Crystal  Symmetry  System  Functional  Remark  Result  lab value
SnPb3Te4  Pm-3m, No. 221  -  DFT-PBEsol  -  ΔHf -0.3 eV atom⁻¹  -
Ta  Im-3m, No. 229  (001) biaxial strain, ε∥ = +3%, ε⊥ = 0  spline MEAM (force field)  -  strain energy 43.62 meV atom⁻¹; mean biaxial stress (tension positive) 11.46 GPa  -
hexagonal MgB2  -  -1.5% uniaxial deformation along [11-20]  PET-OMat-S (machine-learned potential)  -  V/N 9 A^3/atom  unstrained MgB2 (P6/mmm): volume = 9.68 Å³/atom (diffraction)
rocksalt CaSe  Fm-3m, No. 225  -  DFT-PBE  -  V/N 27 A^3/atom  -
Cr  Im-3m, No. 229  -  DFT-PBEsol  -  bulk modulus B0 284 GPa  bulk modulus = 162 GPa (bcc, polycrystal)
CsCl-type CuY  -  -  DFT-PBEsol  without LO-TO splitting  top zone-centre optical mode 149 cm^-1  -
ordered IrGe0.5Si0.5  Fm-3m, No. 225  -  DFT-PBEsol  doubtful: the cell is unstable against strain in DFT  elastic stiffness constant C11 47.61 GPa; elastic stiffness constant C12 345.8 GPa; elastic stiffness constant C44 64.53 GPa  -
HgZn2Se2Te  P3m1  -  mBJ  -  reciprocal of the direction-averaged inverse hole effective mass 0.281 m_e  -
β1-Cu3Al  -  (001) biaxial strain, ε∥ = +2.4%, ε⊥ = 0  PET-OMat-S (machine-learned potential)  without LO-TO splitting  top zone-centre optical mode 259 cm^-1  -
TlBiSe2  C2/m  -  rev-vdW-DF2  -  V/N 31 A^3/atom  -
HfMoTi2N4  I-4m2, No. 119  -  DFT-r2SCAN  -  ΔHf -1.5 eV atom⁻¹  -
HfSiC2  P-4m2, No. 115  -3% uniaxial deformation along [100]  DFT (LDA)  -  theoretical Eg 0.0 eV  -
GaP  -  under 1.5 GPa  GW (G₀W₀@PBE)  -  theoretical min. direct gap 2.823 eV  GaP (F-43m) at ambient pressure: smallest direct gap = 2.9 eV (300 K)
Ti2AlC MAX phase  P63/mmc, No. 194  under 15 GPa  DFT-PBE  -  V/N 13 A^3/atom  -
hexagonal PdTe  -  under uniaxial strain of -3.6% in the [0001] direction, other dimensions fixed  DFT-PBEsol  -  in-plane ρλ product 10.86 10⁻¹⁶ Ω m²; ρλ product along [001] 6.669 10⁻¹⁶ Ω m²; strain energy 16.20 meV atom⁻¹; σ_uniaxial (tensile > 0) -7.202 GPa  -
SnPb2S2Se  I4/mmm  -  r²SCAN+rVV10  doubtful: it includes the strain energy of another functional's geometry  ΔHf -0.6 eV atom⁻¹  -
AgAuI2  I4/mcm, No. 140  -  PET-OMat-S (machine-learned potential)  -  min. optical phonon freq. at Γ (imag. as negative) -91.80 cm^-1  -
LiF  -  +1.5% uniaxial deformation along [001]  GW (G₀W₀@PBE)  -  theoretical Eg 13.4 eV  unstrained LiF (NaCl structure, Fm-3m): band gap = 13.6 eV
rock-salt MgSe  Fm-3m  -  DFT (LDA)  -  V/N 20 A^3/atom  -
YScInN3  P3m1, No. 156  -  DFT (LDA)  doubtful  reciprocal of the direction-averaged inverse hole effective mass 0.414 m_e  -
Be  P63/mmc, No. 194  -  DFT-PBEsol  doubtful  room-temperature resistivity 3 μΩ-cm  resistivity = 4.2 μΩ cm (293 K)
WNi  Pm-3m, No. 221  -  PET-OMat-S (machine-learned potential)  -  V/N 13 A^3/atom  -
tetragonal TiH2  -  [001]–[110] shear strain: +1.12%  DFT-r2SCAN  without LO-TO splitting  top zone-centre optical mode 1411 cm^-1  -
ScIn2AlN4  Cmmm, No. 65  -  DFT (LDA)  doubtful  reciprocal of the direction-averaged inverse hole effective mass 0.572 m_e  -
ordered Mg0.5Zn0.5Se  P3m1, No. 156  -  DFT-PBE  -  ΔHf -1.0 eV atom⁻¹  -
GePbC2  P-4m2  -  DFT-PBEsol  -  elastic stiffness constant C13 91.73 GPa; elastic stiffness constant C33 222.9 GPa; elastic stiffness constant C44 116.2 GPa; VRH Poisson's ratio 0.221; longitudinal wave velocity of the polycrystalline aggregate 5.508 km/s; aggregate shear-wave velocity VS 3.298 km/s  -
InAlO3  R3m  +2.4% biaxial strain in the (0001) plane, other dimensions held  DFT-PBE  doubtful  reciprocal of the direction-averaged inverse hole effective mass 1.749 m_e  -
Ti2AlN MAX phase  -  under biaxial strain of -1.2% in the (0001) plane  DFT-PBEsol  -  V/N 13 A^3/atom  -
ordered Cd0.5Zn0.5Te  R3m, No. 160  -  PBE+D3  -  conduction-band effective mass 0.08 m_e  -
ordered Ge0.5Si0.5C  P-4m2, No. 115  -1% uniaxial deformation along [001]  DFT-PBEsol  -  reciprocal of the direction-averaged inverse hole effective mass 0.416 m_e; GH 167.9 GPa; isotropic Young's modulus in the Voigt–Reuss–Hill (VRH) scheme 396.8 GPa; elastic stiffness constant C11 462.4 GPa; elastic stiffness constant C12 30.78 GPa  -
BeTe  F-43m  +2.25% biaxial strain in the (001) plane, other dimensions held  DFT-PBEsol  -  low-frequency dielectric constant 9  -
rhombohedral KNbO3  R3m  -  PET-OMAD-S (machine-learned potential)  -  GH 42.69 GPa; isotropic Young's modulus in the Voigt–Reuss–Hill (VRH) scheme 114.8 GPa; maximum zone-centre phonon frequency ω_max of the modelled cell 874.0 cm^-1; VRH Poisson's ratio 0.345; longitudinal wave velocity of the polycrystalline aggregate 6.225 km/s; aggregate shear-wave velocity VS 3.031 km/s  -